crystal	symmetry	system	theory	remark	result	expt.
tetragonal MnN	-	+3% uniaxial strain along [110]	PBEsol+SOC	-	DOS within ~0.4 eV of EF 0.437 states/eV per atom; maximum spin magnetic moment on a single atom 3.175 Bohr magnetons; maximum absolute m_orb over all atomic sites 0.003 Bohr magnetons	unstrained MnN (theta-MnN, tetragonally distorted NaCl type, I4/mmm): ordered moment 3.3 μB (for Mn, 300 K, neutron powder diffraction)
Cr3Si-type Mo₃Al	-	-	DFT-PBEsol	-	DOS within ~0.4 eV of EF 0.430 states/eV per atom; highest Gamma-point phonon wavenumber of the calculated cell 353.1 cm⁻¹	-
Ta₄PdPt₅	Amm2	-	vdW-DF2	-	DOS within ~0.4 eV of EF 0.738 states/eV per atom; mixing enthalpy with respect to I4/mmm Ta₂Pd₃ and I4/mmm Ta₂Pt₃ -15.59 meV per atom	-
SrNiGe₃	Fmm2	-	DFT (r2SCAN)	-	DOS within ~0.4 eV of EF 0.324 states/eV per atom; highest Gamma-point phonon wavenumber of the calculated cell 236.0 cm⁻¹	-
La₃P₂Se	C2/m	-	r2SCAN+SOC	-	DOS within ~0.4 eV of EF 0.329 states/eV per atom	-
Ti₃MoGa₂	P2/m	-	BEEF-vdW	-	DOS within ~0.4 eV of EF 0.617 states/eV per atom	-
ordered Sn₀.₂₅Si₀.₇₅	P3m1	-	DFT (r2SCAN)	-	DOS within ~0.4 eV of EF 0.090 states/eV per atom	-
TiPdSi	P-6m2	on the lattice of ScPdSi	DFT (r2SCAN)	-	DOS within ~0.4 eV of EF 0.656 states/eV per atom; direction-averaged Drude plasma frequency 2.355 eV; in-plane Drude plasma frequency 2.374 eV; Drude plasma energy ħω_p along the c axis 2.317 eV; orientation-averaged ρλ product 21.13 10⁻¹⁶ Ω m²; ρλ figure of merit for basal-plane transport 24.28 10⁻¹⁶ Ω m²	-
Ta₂TiCo₉	P3̄m1	+3% biaxial strain in the (0001) plane, other dimensions held	DFT (r2SCAN)	-	DOS within ~0.4 eV of EF 1.001 states/eV per atom; strain energy Es 38.17 meV per atom; half-trace of the in-plane stress tensor (compression negative) 16.37 GPa	-
TiVS₄	P2/m	-	DFT (r2SCAN)	-	DOS within ~0.4 eV of EF 0.381 states/eV per atom; electron spin polarization in an energy window around EF 74.01 %; maximum spin magnetic moment on a single atom 1.174 Bohr magnetons	-
Ca₂Co₂AgAuGe₄	C222	-	PBEsol+SOC	not the ground state	DOS within ~0.4 eV of EF 0.637 states/eV per atom; maximum spin magnetic moment on a single atom 1.049 Bohr magnetons; maximum absolute m_orb over all atomic sites 0.100 Bohr magnetons	-
Hf₃ZrRu₄Sb₄	P4̄3m	-	DFT (LDA)	-	DOS within ~0.4 eV of EF 1.034 states/eV per atom; mixing enthalpy with respect to F4̄3m HfRuSb and F4̄3m ZrRuSb -0.320 meV per atom	-
RuIrO4	Cmmm	-	DFT-PBEsol	-	DOS within ~0.4 eV of EF 0.493 states/eV per atom	-
TiNb₃Ru	R3m	-	hybrid DFT (HSE06)	-	DOS within ~0.4 eV of EF 0.762 states/eV per atom; highest Gamma-point phonon wavenumber of the calculated cell 265.9 cm⁻¹; mixing enthalpy with respect to R3̄m Ti₄Ru and R3̄m Nb₄Ru 56.43 meV per atom	-
ordered Sn₀.₈₇₅Ge₀.₁₂₅	I4̄2m	-	vdW-DF3-opt2	-	DOS within ~0.4 eV of EF 0.510 states/eV per atom; mixing energy relative to Sn and Ge in the I41/amd structure 10.05 meV per atom	-
Cu₄Ni₂Sn₃Sb₃	R32	-	DFT-PBEsol	-	DOS within ~0.4 eV of EF 0.401 states/eV per atom; arithmetic mean of the Voigt and Reuss shear moduli 40.74 GPa; Young's modulus (Voigt–Reuss–Hill average) 108.2 GPa; highest Gamma-point phonon wavenumber of the calculated cell 249.4 cm⁻¹; mixing enthalpy with respect to P6̄m2 Ni₂SnSb and P6̄m2 Cu₂SnSb 2.468 meV per atom; Poisson's ratio (Voigt–Reuss–Hill average) 0.328	-
GeTe₂	P2₁/c	at 1.5 GPa	r2SCAN+D3(BJ)+SOC	-	DOS within ~0.4 eV of EF 0.181 states/eV per atom	-
Hf₅ZrO₆	P6̄	-	DFT (r2SCAN)	-	DOS within ~0.4 eV of EF 0.042 states/eV per atom; highest Gamma-point phonon wavenumber of the calculated cell 550.5 cm⁻¹; mixing enthalpy with respect to P6̄2m ZrO and P6̄2m HfO -3.761 meV per atom	-
Pt2Pd2Zn	C2/m	-	hybrid DFT (HSE06)	-	DOS within ~0.4 eV of EF 0.620 states/eV per atom	-
CrMo₂Co₆Zn₃	Cmmm	-	DFT-PBEsol	-	DOS within ~0.4 eV of EF 0.913 states/eV per atom; arithmetic mean of the Voigt and Reuss shear moduli 107.8 GPa; Young's modulus (Voigt–Reuss–Hill average) 278.9 GPa; Poisson's ratio (Voigt–Reuss–Hill average) 0.293; isotropic aggregate VP 6.238 km/s; transverse wave speed cT in a polycrystalline solid 3.374 km/s	-
Ba₂MgCdPt₄In₂	C222	-	DFT-PBEsol	-	DOS within ~0.4 eV of EF 0.476 states/eV per atom; arithmetic mean of the Voigt and Reuss shear moduli 22.38 GPa; Young's modulus (Voigt–Reuss–Hill average) 61.55 GPa; highest Gamma-point phonon wavenumber of the calculated cell 250.7 cm⁻¹; mixing enthalpy with respect to I4̄m2 BaMgPt₂In and I4̄m2 BaCdPt₂In -1.839 meV per atom; Poisson's ratio (Voigt–Reuss–Hill average) 0.375	-
MnVCo₆Si₄	C2/m	-	DFT-PBEsol	-	DOS within ~0.4 eV of EF 0.755 states/eV per atom; electron spin polarization in an energy window around EF -2.76 %; arithmetic mean of the Voigt and Reuss shear moduli 85.33 GPa; Young's modulus (Voigt–Reuss–Hill average) 227.7 GPa; maximum spin magnetic moment on a single atom 3.039 Bohr magnetons; Poisson's ratio (Voigt–Reuss–Hill average) 0.334	-
PdAgSn₄	P4/mmm	-	WC	-	DOS within ~0.4 eV of EF 0.469 states/eV per atom	-
SrMg	Pmma	-	DFT (r2SCAN)	-	DOS within ~0.4 eV of EF 0.862 states/eV per atom; highest Gamma-point phonon wavenumber of the calculated cell 171.3 cm⁻¹	-